DFT results

Formula & Symmetry & Case & measured & Functional & Remark & Result \\
\hline
V$_2$Pd$_3$Zn & P4/mmm, No. 123 & - & - & SOGGA11 & - & volume per atom 14.6 Å³/atom \\
W$_2$FeB$_2$ & P4/mbm, No. 127 & - & - & r2SCAN+SOC & - & calculated bandgap 0.00 eV \\
HfZr$_7$C$_4$O & R3m, No. 160 & - & - & MS-PBEl & - & density of states within about 0.4 eV of the Fermi energy 0.400 states/eV per atom \\
Nd2FeCoO6 & P4/mmm & - & - & revTPSS & doubtful: the cells may be in different spin or electronic states, so their differences needn't come from the stated change & net spin moment 1.01 μB per atom \\
full-Heusler FeCo$_2$Ga & - & at p = 6 GPa & FeCo2Ga (Fm-3m) at ambient pressure: band gap 0 eV (metallic, no gap) & BLYP & - & calculated bandgap 0.00 eV \\
Hf$_2$Pt$_2$Co$_2$ZnGa & P-4m2, No. 115 & uniaxial strain ε = +1.5% along [110] & - & MACE-MPA-0 (machine-learned potential) & - & strain energy per atom -2.038 meV/atom; uniaxial stress (tension positive) -2.284 GPa \\
SiF4 & C2/c & - & - & mTASK & - & calculated bandgap 12.64 eV \\
C$_{14}$H$_{14}$Cl$_2$N$_2$OHg & P-1, No. 2 & with the lattice vectors of C$_{14}$H$_{14}$Cl$_2$N$_2$OZn & - & HSE06+D3 & - & calculated bandgap 2.82 eV \\
NaPb$_2$GaO$_4$ & I-42m, No. 121 & - & - & HSE06 & - & effective mass of electrons 0.54 mₑ \\
ordered Sn$_{0.2}$Si$_{0.8}$C & R3m, No. 160 & - & - & mBJ & - & harmonic average of the effective mass of holes over crystal directions 0.617 mₑ \\
COTe & R3m, No. 160 & at p = 2 GPa & - & optB88-vdW & without LO-TO splitting & highest optical phonon frequency at Γ 1856 cm⁻¹ \\
KSnAs & P6$_3$mc, No. 186 & - & - & r2SCAN & - & effective mass of electrons 0.11 mₑ \\
BaZn2Si & P63/mmc & - & - & HSEsol & - & volume per atom 23.0 Å³/atom \\
C$_8$H$_6$S$_2$ & P2$_1$/c, No. 14 & - & volume 11.85 Å³/atom (173 K, diffraction) & rVV10 & - & volume per atom 11.4 Å³/atom \\
Zr2Pb2S7Se & Cm & at 4 GPa & - & r2SCAN & - & mass density 5.351 g/cm^3; average nearest-neighbor distance 2.536 Å; mean bond length between the Pb site and its 6 nearest neighbours 2.736 Å \\
MgZn$_3$STe$_3$ & Amm2, No. 38 & +2% [100] uniaxial strain, lateral dimensions fixed & - & PET-OMat-S (machine-learned potential) & - & strain energy per atom 2.383 meV/atom; uniaxial stress (tension positive) 1.315 GPa \\
Ti$_2$S$_3$ & R-3, No. 148 & - & - & r2SCAN & - & density of states within about 0.2 eV of the Fermi energy 0.588 states/eV per atom \\
Ag$_2$Cu$_3$ & R-3m, No. 166 & - & - & PET-OMat-S (machine-learned potential) & - & G$_{VRH}$ 31.05 GPa; aggregate Young's modulus Y (VRH) 85.39 GPa; elastic stiffness c11 170.6 GPa; elastic stiffness c12 95.20 GPa; elastic stiffness c13 80.36 GPa; elastic stiffness c33 173.7 GPa \\
HfW2N3 & P21/m & - & - & HSE06 & - & volume per atom 10.5 Å³/atom \\
Ca$_2$IrO$_4$ & I4/mmm, No. 139 & - & - & SevenNet-l3i5 (machine-learned potential) & - & elastic stiffness c44 48.17 GPa; Hill-averaged Poisson ratio 0.346; polycrystalline P-wave velocity 6.056 km s⁻¹; polycrystalline shear wave velocity 2.938 km s⁻¹; Debye temperature Θ$_D$ from the average sound velocity 416.9 K \\
ordered MnSi$_{0.5}$Ge$_{0.5}$ & P2$_1$, No. 4 & ε$_{biax}$ = +1.6% in the (001) plane, all other strains zero & - & PBEsol+DMFT & - & largest local d moment surviving at long times in the paramagnet 0.986 μ_B; highest instantaneous on-site magnetic moment of the d electrons 2.131 μ_B; m*/m$_{band}$ 2.187 \\
Pt2NiCuAl6 & Amm2 & - & - & EAM (force field) & without LO-TO splitting & highest optical phonon frequency at Γ 289 cm⁻¹ \\
MnFePd$_2$Ni$_4$ & P4/mmm, No. 123 & - & - & PET-OMat-S (machine-learned potential) & - & volume per atom 12.4 Å³/atom \\
Ti$_5$Cu$_4$Al & P4/mmm, No. 123 & - & - & PBEsol & without LO-TO splitting & highest optical phonon frequency at Γ 320 cm⁻¹ \\
SnSiO4 & Cmmm & - & - & AM05 & - & volume per atom 10.2 Å³/atom \\
Na$_2$HgSiSe$_3$Te & Cm, No. 8 & - & - & PBEsol & - & volume per atom 27.2 Å³/atom \\
Ba3FeSb2O6 & P-3m1 & - & - & HSE06 & - & net spin moment 0.29 μB per atom \\
Sn2ZrS4Se2 & C2/m & - & - & r2SCAN+D3(BJ) & doubtful & harmonic average of the effective mass of holes over crystal directions 0.373 mₑ \\
Mn$_5$CoNi & R3m, No. 160 & - & - & HSE06 & - & volume per atom 10.2 Å³/atom \\
Mg3HgN2O & P4/mmm & - & - & r2SCAN & - & mass density 6.358 g/cm^3; average nearest-neighbor distance 2.076 Å; cell parameter a 3.096 Å; lattice constant c 8.651 Å \\
MnFe$_6$ & C2/m, No. 12 & - & - & N12 & not the ground state & density of states within about 0.2 eV of the Fermi energy 1.662 states/eV per atom; spin polarization near the Fermi level -6.32 %; maximum spin magnetic moment on a single atom 0.716 μ_B \\
Ga$_2$Al$_2$NP$_3$ & P3m1, No. 156 & uniaxial strain ε = +1.5% along [0001] & - & mTASK & - & calculated min. direct gap 1.430 eV \\